Computed values

MoH3F3 [R3m] (at 4 GPa) was studied in HSE06+D3, where its a equals 6.378 Å, its unit-cell parameter c equals 4.747 Å, its mass density equals 4.646 g/cc, its average nearest-neighbour interatomic distance equals 1.763 Å, its minimum first-shell distance around F equals 2.067 Å and its longest F–neighbour distance in the first coordination sphere equals 2.209 Å.
La2CuIrAs2O2 [P-4m2] was studied in r2SCAN meta-GGA, where its a equals 4.146 Å, its unit-cell parameter c equals 8.490 Å, its mass density equals 8.139 g/cc, its average nearest-neighbour interatomic distance equals 2.415 Å, its minimum first-shell distance around Ir equals 2.441 Å and its longest Ir–neighbour distance in the first coordination sphere equals 2.441 Å.
Within r2SCAN meta-GGA, Ta7Mo [P4/mmm] (+1% (001) biaxial strain) is found to have an a of 4.688 Å, a unit-cell parameter c of 6.503 Å, a mass density of 15.83 g/cc, an average nearest-neighbour interatomic distance of 2.843 Å, a minimum first-shell distance around Ta of 2.833 Å and a longest Ta–neighbour distance in the first coordination sphere of 3.323 Å.
BaPbSn2O6 [Amm2] was studied in r2SCAN meta-GGA, where its a equals 4.128 Å, its b lattice parameter equals 8.256 Å, its unit-cell parameter c equals 8.208 Å, its mass density equals 8.049 g/cc, its average nearest-neighbour interatomic distance equals 2.176 Å and its minimum first-shell distance around Ba equals 2.820 Å.
Within r2SCAN meta-GGA, Cu3BiO6 [Cmmm] is found to have an a of 6.753 Å, a b lattice parameter of 9.810 Å, a unit-cell parameter c of 3.367 Å, a mass density of 7.380 g/cc and an average nearest-neighbour interatomic distance of 1.913 Å.
Within r2SCAN meta-GGA, NaLiRu2O6 [C2] is found to have an a of 5.038 Å, a b lattice parameter of 8.573 Å, a unit-cell parameter c of 5.256 Å, a mass density of 4.929 g/cc, an average nearest-neighbour interatomic distance of 1.975 Å and a conventional unit cell angle β of 103.2 °.
Within r2SCAN meta-GGA, ScZrTaO6 [P42nm] (at 20 GPa) is found to have an a of 4.658 Å, a unit-cell parameter c of 9.378 Å, a mass density of 6.742 g/cc, an average nearest-neighbour interatomic distance of 1.972 Å, a minimum first-shell distance around Zr of 2.027 Å and a longest Zr–neighbour distance in the first coordination sphere of 2.070 Å.
Measurements on Co2FeGa (Fm-3m) find a = 5.751 Å (powder X-ray diffraction). Co2FeGa [Fm-3m] was studied in r2SCAN meta-GGA, where its a equals 5.671 Å, its mass density equals 8.864 g/cc and its average nearest-neighbour interatomic distance equals 2.456 Å.
Within r2SCAN meta-GGA, AgCuZnGeTe4 [I-4] (+2% (001) biaxial strain) is found to have an a of 6.251 Å, a unit-cell parameter c of 11.98 Å, a mass density of 5.818 g/cc, an average nearest-neighbour interatomic distance of 2.616 Å, a minimum first-shell distance around Cu of 2.560 Å and a longest Cu–neighbour distance in the first coordination sphere of 2.560 Å.
BaSrCo4O8 [P-3] (-1.5% uniaxial strain along [0001]) was studied in DFT (PBEsol), where its a equals 5.284 Å, its unit-cell parameter c equals 7.999 Å, its mass density equals 5.054 g/cc, its average nearest-neighbour interatomic distance equals 1.931 Å, its minimum first-shell distance around Sr equals 2.467 Å and its longest Sr–neighbour distance in the first coordination sphere equals 2.467 Å.
Within HSE06 hybrid DFT, In5AlP4As2 [P3m1] (+1% biaxial strain in the (11-20) plane) is found to have an a of 4.193 Å, a unit-cell parameter c of 20.66 Å, a mass density of 4.655 g/cc, an average nearest-neighbour interatomic distance of 2.535 Å, a minimum first-shell distance around In of 2.560 Å and a longest In–neighbour distance in the first coordination sphere of 2.650 Å.
In the lab, unstrained VSi2 (C40, P6222) shows a = 4.56, c = 6.36 Å. In the lab, unstrained VSi2 (hexagonal, P6222) shows a density of 4.7 g/cm³. Within r2SCAN meta-GGA, C40 VSi2 (under uniaxial strain of +2% in the [0001] direction) is found to have an a of 4.519 Å, a unit-cell parameter c of 6.449 Å, a mass density of 4.678 g/cc, an average nearest-neighbour interatomic distance of 2.507 Å, a minimum first-shell distance around V of 2.523 Å and a longest V–neighbour distance in the first coordination sphere of 2.640 Å.
Within HSE06+D3, Bi4Se3Te3 [R3m] is found to have an a of 4.246 Å, a unit-cell parameter c of 60.71 Å, a mass density of 7.649 g/cc, an average nearest-neighbour interatomic distance of 2.998 Å, a minimum first-shell distance around Bi of 2.865 Å and a longest Bi–neighbour distance in the first coordination sphere of 3.090 Å.
Pt4AgPdGe2 [Cm] was studied in DFT (PBEsol), where its a equals 7.618 Å, its b lattice parameter equals 7.777 Å, its unit-cell parameter c equals 5.562 Å, its mass density equals 15.58 g/cc, its average nearest-neighbour interatomic distance equals 2.515 Å and its conventional unit cell angle β equals 132.5 °.
Within r2SCAN meta-GGA, In4SbSe3 [I4/mmm] (-0.5% (001) biaxial strain) is found to have an a of 5.896 Å, a unit-cell parameter c of 11.82 Å, a mass density of 6.610 g/cc, an average nearest-neighbour interatomic distance of 2.934 Å, a minimum first-shell distance around Se of 2.909 Å and a longest Se–neighbour distance in the first coordination sphere of 2.956 Å.
C4H10Se [P1] (+0.5% (010) biaxial strain) was studied in r2SCAN+D3(BJ), where its a equals 5.007 Å, its mass density equals 1.622 g/cc, its average nearest-neighbour interatomic distance equals 1.142 Å, its minimum first-shell distance around C equals 1.090 Å and its longest C–neighbour distance in the first coordination sphere equals 1.095 Å.
Cu4Zr2Te5S [Cm] was studied in r2SCAN meta-GGA, where its a equals 20.10 Å, its b lattice parameter equals 4.052 Å, its unit-cell parameter c equals 7.310 Å, its mass density equals 6.248 g/cc, its average nearest-neighbour interatomic distance equals 2.540 Å and its conventional unit cell angle β equals 98.74 °.
Within r2SCAN meta-GGA, Ti7W5 [Cmmm] (+1.5% biaxial strain in the (001) plane) is found to have an a of 6.533 Å, a b lattice parameter of 19.42 Å, a unit-cell parameter c of 3.152 Å, a mass density of 10.41 g/cc, an average nearest-neighbour interatomic distance of 2.728 Å and a minimum first-shell distance around Ti of 2.686 Å.
Ti4Si3Ge [P2/m] (under uniaxial strain of +4.5% in the [100] direction) was studied in r2SCAN meta-GGA, where its a equals 4.514 Å, its b lattice parameter equals 3.624 Å, its unit-cell parameter c equals 7.469 Å, its mass density equals 4.752 g/cc, its average nearest-neighbour interatomic distance equals 2.590 Å and its minimum first-shell distance around Ge equals 2.636 Å.
MoReS4 [P21/m] (at 2 GPa) was studied in r2SCAN+D3(BJ), where its a equals 5.664 Å, its b lattice parameter equals 3.149 Å, its unit-cell parameter c equals 11.83 Å, its mass density equals 6.508 g/cc, its average nearest-neighbour interatomic distance equals 2.376 Å and its minimum first-shell distance around S equals 2.330 Å.
Within r2SCAN meta-GGA, Ag2BiAsSe4 [Imma] (at 2 GPa) is found to have an a of 7.897 Å, a b lattice parameter of 8.103 Å, a unit-cell parameter c of 11.29 Å, a mass density of 7.497 g/cc, an average nearest-neighbour interatomic distance of 2.792 Å and a minimum first-shell distance around Ag of 2.755 Å.
Within r2SCAN+D3(BJ), Hf2Ti2SnS10 [C2/m] (+1.6% (100) biaxial strain) is found to have an a of 21.67 Å, a b lattice parameter of 3.604 Å, a unit-cell parameter c of 8.605 Å, a mass density of 4.554 g/cc, an average nearest-neighbour interatomic distance of 2.466 Å and a minimum first-shell distance around Ti of 2.389 Å.
Ge3Bi2S6 [R3m] (at 0.5 GPa) was studied in r2SCAN+rVV10, where its a equals 3.798 Å, its unit-cell parameter c equals 59.51 Å, its mass density equals 5.549 g/cc, its average nearest-neighbour interatomic distance equals 2.615 Å and its d_avg (S site to first-shell neighbours) equals 2.769 Å.
PdSiSe3 [C2/m] was studied in r2SCAN+rVV10, where its a equals 14.63 Å, its b lattice parameter equals 3.581 Å, its unit-cell parameter c equals 9.490 Å, its mass density equals 5.152 g/cc, its average nearest-neighbour interatomic distance equals 2.322 Å and its conventional unit cell angle β equals 105.6 °.
In3Ga2PSb4 [Imm2] was studied in r2SCAN meta-GGA, where its a equals 4.412 Å, its b lattice parameter equals 4.426 Å, its unit-cell parameter c equals 31.37 Å, its mass density equals 5.431 g/cc and its average nearest-neighbour interatomic distance equals 2.684 Å.
Sn5Pb2Si3 [Imm2] (+1% (001) biaxial strain) was studied in r2SCAN meta-GGA, where its a equals 4.403 Å, its b lattice parameter equals 4.492 Å, its unit-cell parameter c equals 31.86 Å, its mass density equals 5.755 g/cc, its average nearest-neighbour interatomic distance equals 2.697 Å and its minimum first-shell distance around Sn equals 2.641 Å.
GaAl4B3P8 [Cm] was studied in r2SCAN meta-GGA, where its a equals 12.69 Å, its b lattice parameter equals 7.260 Å, its unit-cell parameter c equals 6.254 Å, its mass density equals 2.794 g/cc, its average nearest-neighbour interatomic distance equals 2.123 Å and its conventional unit cell angle β equals 109.1 °.
Within r2SCAN meta-GGA, Ge5Si4C [Imm2] is found to have an a of 3.758 Å, a b lattice parameter of 3.803 Å, a unit-cell parameter c of 26.85 Å, a mass density of 4.220 g/cc, an average nearest-neighbour interatomic distance of 2.288 Å and a minimum first-shell distance around Ge of 2.189 Å.
Within r2SCAN meta-GGA, MoRu6 [C2/m] (-1.6% biaxial strain in the (001) plane) is found to have an a of 8.417 Å, a b lattice parameter of 3.746 Å, a unit-cell parameter c of 6.129 Å, a mass density of 12.20 g/cc, an average nearest-neighbour interatomic distance of 2.646 Å and a minimum first-shell distance around Mo of 2.666 Å.
When unstrained RuO4 (monoclinic, C2/c) is measured, the density is 3.29 g/cm³ (298 K). RuO4 [C2/c] (under uniaxial strain of -1.5% in the [100] direction) was studied in r2SCAN+D3(BJ), where its a equals 9.006 Å, its b lattice parameter equals 4.319 Å, its unit-cell parameter c equals 8.283 Å, its mass density equals 3.799 g/cc, its average nearest-neighbour interatomic distance equals 1.688 Å and its minimum first-shell distance around Ru equals 1.688 Å.
Within DFT (PBEsol), MnBPb [P21/m] (ferromagnetic alignment) is found to have an a of 5.349 Å, a b lattice parameter of 3.017 Å, a unit-cell parameter c of 5.880 Å, a mass density of 9.800 g/cc and an average nearest-neighbour interatomic distance of 2.197 Å.
Experiment gives RbAuF4 (KBrF4 type, I4/mcm) at ambient pressure a density of 5.25 g/cm³ (powder, X-ray density). RbAuF4 [P4/mmm] (at 10 GPa) was studied in r2SCAN meta-GGA, where its a equals 4.083 Å, its unit-cell parameter c equals 6.041 Å, its mass density equals 5.909 g/cc, its average nearest-neighbour interatomic distance equals 2.170 Å, its longest Au–neighbour distance in the first coordination sphere equals 2.042 Å and its relative volume change equals -12.81 %.